When tetragonal Al8W in I4/mmm is calculated with HSE, the frequency of the lowest Γ-point optical mode (negative values denote imaginary frequencies) is 103.7 1/cm.
We ran r²SCAN on trigonal Cd6S4SeTe in P3m1 and found that its harmonic average of the effective mass of holes over crystal directions is 0.315 mₑ.
We ran HSE06+BSE on tetragonal tin(IV) oxide in I-42d and found that its Eb (lowest direct exciton) is 1.154 eV, its excitation energy of the lowest-lying bright excitonic state is 3.028 eV and its BSE refractive index at 589 nm is 1.884. In experiments on SnO2 (P42/mnm), the exciton binding is 0.03 eV (from the exciton spectra) and the refractive index is 1.997 (at 589 nm).
When monoclinic C3N6Y2 in C2/m is calculated with PET-MAD-S 1.6 (machine-learned potential), the K0 is 103 GPa.
When tetragonal Mn(dca)2 in P42/mnm is calculated with PBEsol+DMFT (remark: not the ground state), the theoretical E_gap is 3.64 eV.
We ran r²SCAN on In3GaNSb3 in Pm and found that its cell volume per atom is 27.6 Å³/atom.
We ran GGA-PBEsol on Nb4W2CoNi in R-3m (-1% biaxial strain in the (0001) plane) and found that its density of states within about 0.2 eV of the Fermi energy is 0.877 states/eV per atom, its DOS spin polarization near EF is 17.80 %, its highest spin magnetic moment among all atomic sites is 0.965 μ_B, its ΔE vs. the undeformed cell is 3.846 meV/atom and its half-trace of the in-plane stress tensor (compression negative) is -3.643 GPa.
We ran r²SCAN on hexagonal Hg3Pt2Y3 in P-62m and found that its cell volume per atom is 22.9 Å³/atom.
When La4Pd3Rh in P-1 is calculated with rMS-RPBEl, the density of states within about 0.4 eV of the Fermi energy is 0.692 states/eV per atom.
When a two-dimensional (2D) nanosheet of silver monofluoride is calculated with MACE-MPA-0 (machine-learned potential), the average two-dimensional elastic modulus E2D is 7.500 N/m.
When tetragonal Al6CoCuPt4 in I4/mmm (+1% biaxial strain in the (001) plane) is calculated with PET-OMAD-S (machine-learned potential), the cell volume per atom is 13.7 Å³/atom.
We ran HSE06+D3 on triclinic C7H9NO2S in P1 and found that its theoretical E_gap is 5.20 eV.
We ran PET-OMat-S (machine-learned potential) on monoclinic Ag5CoFe3Ni in Pm and found that its K0 is 119 GPa.
When body-centered cubic sulfur(VI) fluoride is calculated with GW (G0W0 from HSE06), the theoretical lowest direct bandgap is 13.38 eV.
We ran r²SCAN on Si3C2Sn in P3m1 (at 12 GPa) and found that its a-axis lattice constant is 3.371 Å, its cell parameter along the c axis is 17.18 Å, its ρ_calc is 4.460 g/cm^3, its mean nearest-neighbour distance is 1.974 Å, its shortest bond length from C to its first coordination sphere is 1.831 Å and its distance from carbon to the furthest atom in its first coordination sphere is 2.162 Å.
We ran SevenNet-0 (machine-learned potential) on tetragonal As2CeCoNi in P4/nmm (-3.6% uniaxial strain along [110]) and found that its cell volume per atom is 16.3 Å³/atom.